Computed values

PbBaBr (R-3m) by PBEsol -> volume 36.5 Å³ per atom
BiHfTe, freestanding sheet, 2L, θ = 180°, Te atop Bi by LDA -> density of states within about 0.2 eV of the Fermi level 0.458 states/eV per atom, binding energy of the two layers 0.180 J/m²
AlCoRuTa (F-43m) by HSE06 -> calculated band gap 0.00 eV
Ba2MoWO8 (I-4), 1 + 1 superlattice by rSCAN (remark: doubtful: the result may have an error that comes from the set-up or the analysis) -> mean electron effective mass 2.28 electron masses
CoFeSc4 (I422) by HISS -> volume 18.6 Å³ per atom
CuCoWTi (Pm) by PBEsol -> density of states within about 0.4 eV of the Fermi level 0.814 states/eV per atom, spin polarisation near the Fermi level -2.06 %
ScSb (scandium antimonide) (P6_3/mmc) by PBEsol -> formation energy -0.97 eV per atom [expt.: ScSb (Fm-3m): formation enthalpy -224 kJ/mol (298 K, direct synthesis calorimetry)]
ordered AlAs0.5P0.5 (P-6m2), periodic 1/1 multilayer by r2SCAN -> formation energy -0.37 eV per atom
V4PdIn (Cmmm) by r2SCAN -> volume 14.8 Å³ per atom
CrN (chromium nitride) (Pnma) by PBEsol -> density of states within about 0.4 eV of the Fermi level 0.659 states/eV per atom
Al2In2N3As (P3m1) by r2SCAN -> volume 15.7 Å³ per atom
SrAlBi2 (P4/mmm) by PET-MAD-S 1.6 (machine-learned potential) -> bulk modulus 40 GPa